Calculated properties

compound & symmetry & system & functional & remark & calculated band gap [eV] & lab value \\
\hline
ordered CdS0.25Te0.75 & Pmm2 & with the lattice vectors of Hg4STe3 & PBE0 & - & 2.03 & - \\
rock-salt ZrN & Fm-3m & +1% uniaxial strain along [111] & PBEsol & - & 0.00 & unstrained ZrN (Fm-3m): band gap 0 eV (a metal, no gap) \\
CoCuNi2 & R3m & -1.2% strain applied along the [11-20] axis & PBEsol & - & 0.00 & - \\
HfN2V & P-6m2 & (0001) in-plane biaxial strain of +2.4% & r²SCAN & - & 0.00 & - \\
AlLaO3 & Imma & - & PBEsol & - & 3.73 & AlLaO3 (R-3c): band gap 5.6 eV (single crystal, optical measurement) \\
AlP & P63/mmc & - & HSE03 & - & 0.00 & AlP (zinc blende, F-43m): band gap 2.43 eV (298 K) \\
I3O9Sc & P63 & - & HSE03 & - & 4.43 & band gap 4.52 eV (UV-vis-NIR optical absorption edge) \\
B1 BaS & - & at 1.5 gigapascals & PBE & - & 2.17 & BaS (Fm-3m) at ambient pressure: band gap 4.0 eV \\
Co7Si4 & P-6m2 & - & PBE & - & 0.00 & - \\
zircon-type LuVO4 & I41/amd & - & PBEsol & - & 2.86 & optical gap 3.76 eV (at an unstated temperature, by optical absorption, on a single crystal) \\
Ge2Lu2O5 & P-3m1 & - & r²SCAN & - & 1.02 & - \\
InTe & R3m & (0001) in-plane biaxial strain of -1.2% & PBE+D3 & - & 0.34 & unstrained InTe (I4/mcm): band gap 0.22 eV (polycrystal, optical absorption) \\
ordered Mg0.5Zn0.5O & P3m1 & -3% strain applied along the [0001] axis & GW (G0W0@PBE) & - & 3.62 & Mg0.5Zn0.5O (alloy): band gap 4.5 eV (film) \\
kalsilite (AlKO4Si) & P63 & (11-20) in-plane biaxial strain of -3% & PBEsol+D3(BJ) & - & 4.55 & - \\
rutile TiO2 & P42/mnm & - & GW (G0W0@PBE) & - & 3.23 & band gap 3.0 eV (rutile, direct) \\
InSbSe3 & R3m & (0001) in-plane biaxial strain of -0.75% & HSEsol & - & 0.79 & unstrained InSbSe3 (α, orthorhombic): band gap 1.1 eV \\
B2 ScCd & Pm-3m & at 1 GPa & r²SCAN & - & 0.00 & - \\
Se & P3121 & (0001) in-plane biaxial strain of -2% & HSE06 & - & 0.88 & unstrained Se (grey (trigonal), P3121): band gap 1.8 eV \\
ordered HgS0.5Te0.5 & P3m1 & (0001) in-plane biaxial strain of -1% & r2SCANh & doubtful: the k-mesh, or the interpolation on it, may be too coarse & 0.27 & - \\
Li5OP & F-43m & - & r²SCAN & - & 1.28 & - \\
ordered W0.25Mo0.75N & P3m1 & - & LDA & - & 0.00 & - \\
BeF2 & P6222 & - & HSE06@PBE & - & 10.28 & - \\
O3SnZn & C2/m & - & HSE06@PBE & - & 3.21 & O3SnZn (R-3): optical gap 3.7 eV (at an unstated temperature, by optical absorption) \\
ordered Mg0.5Zn0.5Se & P63mc & (0001) in-plane biaxial strain of +2.4% & GLLB-SC & - & 2.70 & - \\
CdGa2GeO8Zn2 & Cm & - & WC & - & 0.58 & - \\
InGa2Al3N6 & Cm & -2.4% biaxial strain in the (010) plane & HSE06@PBE & - & 3.49 & - \\
Cu2InO4Sc & P-3m1 & - & GW (G0W0@PBEsol) & - & 1.84 & - \\
CdHgSTe & P3m1 & -1.5% biaxial strain in the (0001) plane, other dimensions held & TASK & doubtful: so small a gap may close between the k-points & 0.09 & - \\
LaPd5 & P6/mmm & - & SCAN & - & 0.00 & - \\
AlCTaTi & R3m & - & PBE & - & 0.00 & - \\
ordered In0.5Al1.5O3 & R3 & - & PBE0@PBE & - & 6.20 & - \\
HfSSe & R3m & - & GW (G0W0@PBE) & - & 0.79 & - \\